DFT results

V3Mn3Ga2N2 (P-4m2, tetragonal)
functional: MACE-MPA-0 (machine-learned potential)
GH: 73.85 GPa
Young's modulus (Voigt–Reuss–Hill average): 189.5 GPa
second-order elastic constant C11: 255.7 GPa
second-order elastic constant C12: 83.12 GPa
second-order elastic constant C13: 96.20 GPa
second-order elastic constant C33: 246.0 GPa

RuNiAl2 (P4/mmm)
functional: PBEsol
DOS within ~0.2 eV of EF: 0.352 states/eV per atom
Fermi-surface average of vF: 5.287 10⁵ m/s

HfZrO4 (Cmmm), +3% uniaxial strain along [100]
functional: HSE06@PBE
computed minimum direct band gap: 5.470 eV

beta-trilithium phosphate (Pmn21, orthorhombic), biaxial ε∥ = +0.75%, (100) plane
functional: PBE
remark: without LO-TO splitting
top zone-centre optical mode: 1001 cm^-1
measured: unstrained Li3PO4 (Pmn21): highest zone-centre phonon 1093 cm⁻¹ (powder, infrared absorption)